Task: estimate the r2SCAN meta-GGA result for the Co13Pr3B2 (20-21) surface (P6/mmm).
Answer: γ_surf 1.8 J m⁻²

Q: What does r2SCAN+U+rVV10 give for MoCaO3 (Pnma)?
A: The shear modulus G is 86 GPa and the modulus of elasticity is 224 GPa.

Experimentally, Mn3As2O8 (phase not stated) has a formation enthalpy of -2366.3 kJ/mol (single crystal, 298.15 K).
Q: What does r2SCAN+U give for Mn3As2O8 (P2_1/c)?
A: The heat of formation is -1.8 eV atom⁻¹.

Task: estimate the r2SCAN meta-GGA result for AlNiCo3Ge3 (R3).
Answer: bulk elastic modulus 184 GPa

Task: estimate the Boltzmann equation in r2SCAN result for rocksalt CaS (Fm-3m).
Answer: wave-like tunneling fraction of the lattice thermal conductivity at 300 K from the Boltzmann transport equation with r2SCAN 0.35 %, lattice thermal conductivity anisotropy ratio κ_max/κ_min at 300 K (BTE, r2SCAN) 1.00, lattice thermal conductivity along the least conductive direction at 300 K (r2SCAN) 27.03 W/m·K, r2SCAN Boltzmann-equation mean phonon linewidth relative to frequency at 300 K 0.64 % and isotropic average of the lattice thermal conductivity tensor at 300 K (Boltzmann transport, r2SCAN meta-GGA) 27.03 W/m·K

Task: estimate the r2SCAN meta-GGA result for TaLiTeO6 (R3).
Answer: κph,a (300 K, r2SCAN BTE) 11.99 W/m·K, lattice thermal conductivity along the b axis at 300 K (BTE, r2SCAN) 11.99 W/m·K, c-axis lattice thermal conductivity at 300 K from the Boltzmann transport equation with r2SCAN 17.11 W/m·K, phonon mean free path at 50% cumulative lattice thermal conductivity at 300 K (BTE, r2SCAN) 41.0 nm, isotopically pure average lattice thermal conductivity at 300 K (r2SCAN, BTE) 13.77 W/m·K and r2SCAN BTE 4ph share of heat-carrying phonon scattering at T = 300 K 6.5 %

Q: What does r2SCAN meta-GGA give for the AlSiCN (10-11) surface (P3m1) (remark: may be polar)?
A: The γ_surf is 3.3 J m⁻².

Task: estimate the r2SCAN meta-GGA result for MnMgTe2 (R-3m).
Answer: volume 26 Å³ per atom

Task: estimate the r2SCAN with independent particles and HSE06's gap, at long wavelengths result for BaBiO4B (Pnma).
Answer: IPA birefringence Δn(0) in the static limit 0.099 and static refractive index in the independent-particle approximation 1.93

Task: estimate the HSE06 hybrid DFT result for Cd3O2S (Cc).
Answer: calculated Eg 1.1 eV

Task: estimate the r2SCAN meta-GGA result for InTiAg2 (Fm-3m).
Answer: bulk elastic modulus 103 GPa

Q: What does GGA-PBEsol give for YLa2Sb2 (P4/mbm)?
A: The D_calc is 6.69 g/cm³, the decomposition energy (negative if stable) is 15 meV atom⁻¹ and the total DOS at the Fermi energy is 1.29 per eV per atom.

Task: estimate the r2SCAN meta-GGA result for the Au4Pt5 (301) surface (I4/mmm).
Answer: E_vac − EF 5.6 eV

In the lab, K2S5 (P212121) shows a formation enthalpy of -469 kJ/mol (powder, 298.15 K, National Bureau of Standards selected value from evaluated thermochemical measurements).
Task: estimate the r2SCAN+rVV10 result for K2S5 (P2_12_12_1).
Answer: heat of formation -0.7 eV atom⁻¹

Task: estimate the Boltzmann equation in r2SCAN, with Ge's mass set to 28.1 result for Li2GeO3 (Cmc2_1) (temperature: 300, mass of: Ge, mass: 28.1).
Answer: wave-like tunneling fraction of the lattice thermal conductivity at 300 K from the Boltzmann transport equation in r2SCAN with the mass of one element altered 2.98 %, r2SCAN BTE 4ph share of heat-carrying phonon scattering at T = 300 K with mass substitution on one element 6.8 %, κ-weighted median phonon MFP at 300 K with mass substitution on one element (Boltzmann transport, r2SCAN meta-GGA) 37.5 nm, r2SCAN phonon thermal conductivity in the a direction at 300 K from Boltzmann transport theory with one element's mass artificially altered 10.99 W/m·K, κl,b (300 K, BTE, r2SCAN, mass substitution on one element) 13.31 W/m·K and c-axis lattice thermal conductivity at 300 K from the Boltzmann transport equation in r2SCAN with the atomic mass of one element altered 18.00 W/m·K

Q: What does r2SCAN+rVV10 give for Cs2SnTe4 (Pnma)?
A: The κL along the highest-κ direction at 300 K (r2SCAN, BTE) is 0.47 W/m·K.